First-principles data

| Crystal | Space group | System | Method | Remark | Result | experimental value |
|---|---|---|---|---|---|---|
| ThRh4B4 | P4_2/nmc, no. 137 | - | r²SCAN | - | E_form -0.63 eV/atom | - |
| Zn3TeSe2 | Cc | interstitial Li | a hydrogen-like model (on r2SCAN+rVV10's band mass) | a hydrogen-like estimate | donor ionization energy 0.02 eV; ionization energy of the deepest defect level, measured from the nearer band edge 0.02 eV | - |
| InTaSe2 | P-6m2, no. 187 | wavelength: 633, thickness: 10 | r2SCAN+rVV10 | - | CIE 1976 colour parameter b* 7; chroma C* 8; integrated solar absorptance A_sol of an optically flat surface 53 %; visible light transmission (VLT) at 10 nm film thickness 49 %; hyperbolic window width ΔE 0.19 eV; reflectance difference between polarizations at 633 nm 15 points | - |
| Na2MgSnTe4 | I-42m, no. 121 | - | r2SCAN+rVV10 | - | crystal density 4.74 g/cc; decomposition energy ΔE_d (compound minus competing phases) 12 meV per atom; atomization energy per atom 2.96 eV/atom | - |
| ThNi2In | Pmma | (001) surface | r²SCAN | on (001), next to In and Th | E_ads(dissociated H2O, adjacent fragments, r2SCAN) -1.36 eV | - |
| Ti6ZnSb (110) surface | Pm-3, no. 200 | - | GGA-PBEsol | - | specific surface energy 2.02 J/m2 | - |
| Ca2Ga2O5 (010) surface | Ima2, no. 46 | - | r²SCAN | on (010), C next to Ga, H to O | E_ads(dissociated CH4, adjacent fragments, r2SCAN) -0.66 eV | - |
| Zr3SiO8 | I-42m, no. 121 | - | r²SCAN | - | self-trapped hole level depth 1.46 eV; energy gain upon hole self-trapping 0.49 eV; O-site self-trapped hole (STH) level above the valence band edge 1.46 eV | - |
| Ba2Ga3Ge | Fmmm | - | r2SCAN+rVV10 | - | elongation of the Wulff polyhedron 1.02; Wulff shape flatness 1.013; area-averaged γ of the equilibrium crystal shape (ECS) 0.83 J/m2; E_f of a 5 nm nanoparticle -0.462 eV/atom; Wulff crystal sphericity 0.93 | - |
| TiIr3Al2 | P-3m1 | - | r²SCAN | the magnetic order is undecided | highest magnetic moment on any atom 0.30 μB; magnetization 0.13 T; modulus of the electron spin polarization P(E_F) 73 %; energetic preference for ferromagnetism over the lowest-lying alternative ordering 3 meV per magnetic atom | - |
| CdZn2Te3 (22-1) surface | Cc, no. 9 | - | r²SCAN | - | specific surface energy 0.40 J/m2 | - |
| Zr3Zn3N | Fd-3m, no. 227 | element: Zn | r²SCAN | - | computed E_g of the Zn-free host 0.00 eV | - |
| monoclinic GeP | C2/m | - | evGW0 from r2SCAN | - | lowest direct quasiparticle bandgap at the evGW₀ level 1.47 eV | band gap = 0.9 eV |
| Ba5Bi2O2 | P4/mmm, no. 123 | - | QSGW | - | computed bandgap energy 1.32 eV | - |
| WBe12 | I4/mmm | (101) surface | r²SCAN | on the first side of (101), next to Be and W | E_ads(dissociated H2, adjacent fragments, r2SCAN) -1.31 eV | - |
| Cu2PdTe6 | P-31m, no. 162 | - | r2SCAN+rVV10 | - | net spin moment 0.00 μB per atom | - |
| chalcopyrite AgGaS2 | I-42d | (211) surface | r2SCAN+rVV10 | - | specific surface energy 0.71 J/m2 | - |
| rutile SnO2 | P42/mnm | - | an optimally tuned hybrid (PBE-based, with a spin-orbit correction) | - | offset of the lowest direct gap above the band gap, calculated with the optimally tuned hybrid 0.00 eV | - |
| L12 La3In (111) surface | - | - | r²SCAN | - | specific surface energy 0.77 J/m2 | - |
| CuScS2 (11-20) surface | P3m1, no. 156 | - | r²SCAN | - | specific surface energy 0.73 J/m2 | - |
| Li3GdP2 | P-3m1, no. 164 | - | r²SCAN | - | crystal density 4.05 g/cc; decomposition energy ΔE_d (compound minus competing phases) -8 meV per atom; atomization energy per atom 3.72 eV/atom | - |
| NiUO4 | Imma | - | r2SCAN+U | - | elongation of the Wulff polyhedron 1.09; Wulff shape flatness 1.34; area fraction of the dominant facet family in the Wulff shape 39 %; area-averaged γ of the equilibrium crystal shape (ECS) 0.87 J/m2; E_f of a 5 nm nanoparticle -2.569 eV/atom; Wulff crystal sphericity 0.91 | - |
| Sc6NiSb2 | P-62m | - | r²SCAN | - | net spin moment 0.48 μB per atom | - |
| Ba2CuO2Br | R-3m | - | derived from HSE06, and from the study of self-trapping (r2SCAN, with the carrier's self-interaction removed), with any spin-orbit correction | - | computed band gap (including any spin-orbit correction) minus the self-trapped hole level depth 2.74 eV | - |